Computed values

r2SCAN+D3(BJ) gives Ta6Te3S (Amm2) (at 2 GPa) a maximum first-shell bond length around tantalum of 3.402 Å and a volumetric change of -3.188 %.
PBEsol predicts that CsKAu2Cl8 (C2) (+3% shear strain between [010] and [001]) (remark: doubtful) has an electron effective mass m* of 5.01 m_e.
r2SCAN+rVV10 gives Hf₂SnS₄Se₂ (P3m1) ((0001) plane strained biaxially by +1.5%, remaining dimensions unchanged) a strain-induced change in total energy of 5.262 meV atom⁻¹ and a direction-averaged in-plane stress σip (positive for tension) of 2.409 GPa.
PBEsol predicts that VNi₈ intermetallic (I4/mmm) has a calculated bandgap of 0.00 eV.
r2SCAN gives La₄Sc₄Ge₄CN (Cmmm) (+2.4% uniaxial strain parallel to [100]) a length of lattice vector a of 6.445 Å, a length of lattice vector b of 15.93 Å, a c-axis length of 6.273 Å, a density ρ of 5.425 g/cm3, an average distance from each atom to its closest neighbor of 2.569 Å and a minimum first-shell distance around Sc of 2.236 Å.
LDA gives Mg₄Sc₆HfZr intermetallic (I4/mmm) an electronic DOS in a window of about ±0.4 eV centered on the Fermi energy of 1.188 states/eV per atom.
r2SCAN gives CsLaS2 (P63/mmc) a volume of 32.8 Å³/atom.
EAM (force field) gives Ti₂MoWAg₆Al₆ (Fmmm) (+2.4% uniaxial strain parallel to [010]) a volume of 17.3 Å³/atom.
mBEEF predicts that NiWO4 (P2/c) (+3% uniaxial strain along [010]) has a largest local magnetic moment (spin contribution) of 1.686 Bohr magnetons. Experimentally, NiWO4 (P2/c) has an ordered moment of 2.25 μB (for Ni, by neutron diffraction, on a single crystal).
LDA gives In₂Ga₃As₂Sb₃ (R3m) (same cell size and shape as In₂Ga₃P₂Sb₃) an electronic DOS in a window of about ±0.2 eV centered on the Fermi energy of 0.041 states/eV per atom.
PET-OMat-S (machine-learned potential) gives SrCd₂Sn₂ intermetallic (P2₁/m) (same cell size and shape as SrZn₂Sn₂) an arithmetic mean of the Voigt and Reuss shear moduli of 16.79 GPa, a modulus of elasticity (Hill average) of 47.02 GPa, a Poisson's ratio from the Hill-averaged bulk and shear moduli of 0.401, a vL (polycrystal) of 3.722 km/s, an aggregate shear-wave velocity VS of 1.516 km/s and a θD from the mean sound velocity of 174.8 K.
PBE0 predicts that Mg₂Mn₂S₃Te (Cm) (ferromagnetic alignment) has a largest local magnetic moment (spin contribution) of 4.517 Bohr magnetons.